Computed values

crystal & symmetry & case & method & remark & result & observed \\
\hline
Ga$_{2}$Se$_{2}$S & P1 & - & DFT (PBE) & - & harmonic average of the effective mass of holes over crystal directions 0.387 m0; Ga$_{2}$Se$_{3}$–Ga$_{2}$S$_{3}$ mixing energy (Cc endmembers as reference) 5.324 meV/atom & - \\
MoNbSe$_{4}$ & P$\bar{3}$m1 & tantalum at the niobium position, 25% Ta & DFT-LDA & - & electronic density of states near the Fermi level (within about 0.4 eV) 0.379 states/eV per atom & - \\
Fe & - & slab cut parallel to the (111) plane, about 8 Å thick, with Ag for the outermost Fe & PW91 & - & magnetic moment 2.00 μ_B/atom & - \\
GaAlS3 & Cc & (010) surface, 6.4 Å film & r2SCAN meta-GGA & - & mean nearest-neighbour (NN) spacing 2.233 Å; film thickness (nucleus to nucleus) 4.901 Å & - \\
TaWSi4 & - & (010) film, about 8 Å thick ({001} on the underlying tetragonal axes), with Ge for the outermost Si & DFT (PBE) & doubtful & electronic density of states near the Fermi level (within about 0.2 eV) 0.440 states/eV per atom & - \\
C49 TiSi$_{2}$(001) & Cmcm & 5.3 Å film & r2SCAN meta-GGA & - & vacuum work function 4.49 eV & TiSi2 (Fddd): work function 3.95 eV \\
ZnCd$_{3}$Se$_{2}$Te$_{2}$(010) & Cm & 6.6 Å film & PW91 & - & computed band gap 1.53 eV & - \\
Zn$_{3}$MgO$_{4}$(010) & Amm2 & 11.9 Å film & HSE06@PBE & doubtful: the step to a band edge, which was taken from another method's bands, may not hold here & vacuum work function 6.24 eV & - \\
4H-SiC(10$\bar{1}$0) & P6$_{3}$mc & 10.7 Å film, hydrogen-capped & DFT (PBE) & - & valence band maximum below the vacuum level 5.00 eV & - \\
Pt$_{4}$Sn$_{4}$S$_{8}$Te$_{3}$Se$_{5}$ & Cm & - & PET-MAD-S 1.6 (machine-learned potential) & doubtful: it includes the strain energy of another functional's geometry & formation enthalpy -0.37 eV per atom & - \\
Ir & - & slab cut parallel to the (001) plane, about 10 Å thick, with Pt for the outermost Ir & vdW-DF & - & electronic density of states near the Fermi level (within about 0.2 eV) 1.158 states/eV per atom & - \\
MgLa$_{4}$OS$_{6}$ & P6$_{3}$mc & neutral magnesium on the lanthanum site (10-fold site), 24-atom cell & HSE06 hybrid DFT & doubtful & cell spin magnetic moment 0.239 μB; largest local spin magnetic moment μ$_{spin}$ 0.023 μB & - \\
InGaPAs & P3m1 & (11-20) surface, 8.1 Å film & PBE+D4 & doubtful: it includes the strain energy of another functional's geometry & surface energy per unit area 0.61 J m-2 & - \\
AgSr$_{2}$O$_{4}$(001) & I4/mmm & 18.7 Å film & vdW-DF & doubtful & electronic density of states near the Fermi level (within about 0.2 eV) 0.297 states/eV per atom & - \\
tetragonal SrTiO3 & I4/mcm & neutral Sr vacancy, 40-atom cell, from the pure elements & DFT (PBE) & doubtful: it includes the strain energy of another functional's geometry & energy of formation 8.28 eV & - \\
tungstenite (WS$_{2}$) & P6$_{3}$/mmc & free-standing 2D crystal, 2 layers & HSE06@PBE & - & computed minimum direct band gap 2.374 eV & bulk WS2 (P63/mmc): smallest direct gap 1.98 eV (300 K, A exciton transition energy, exciton binding not added) \\
In$_{2}$Pt$_{3}$(0001) & P6$_{3}$/mmc & 13.7 Å film & r2SCAN meta-GGA & doubtful: it includes the strain energy of another functional's geometry & surface energy per unit area 1.03 J m-2 & - \\
GaSe & - & free-standing 2D crystal & DFT (PBEsol) & - & electron affinity 3.80 eV & - \\
Pt$_{2}$S$_{2}$SeTe & P3m1 & neutral platinum on the selenium site, 24-atom cell, from the pure elements & r2SCAN+rVV10 & doubtful: it includes the strain energy of another functional's geometry & energy of formation 0.88 eV & - \\
monoclinic GaAlO3 & C2/m & Cl substituting for O (next to 3 Al and 1 Ga), 8.33% Cl & DFT (PBEsol) & - & computed widest DOS gap near the Fermi level E$_{F}$ 2.439 eV; computed HOMO-LUMO gap 0.000 eV & GaAlO3 (alloy, R-3c): band gap 6.45 eV (film, XPS energy-loss onset) \\
Ba2AgSb & Fm-3m & - & PBE+D3(BJ) & - & V/N 35.0 Å³ per atom & - \\
Ga$_{4}$TeSe$_{3}$ & P2/m & - & r2SCAN+D3(BJ) & doubtful & conduction-band effective mass 0.21 m0 & - \\
Cu$_{2}$Ni$_{2}$Co(110) & I4/mmm & 3.5 Å film & DFT (PBEsol) & - & surface energy per unit area 2.24 J m-2 & - \\
Ge$_{3}$Si$_{3}$N$_{8}$ & P$\bar{6}$ & carbon at the nitrogen position (next to 3 Ge), 1 in 16 & vdW-DF-cx & - & largest local spin magnetic moment μ$_{spin}$ 0.693 μB & - \\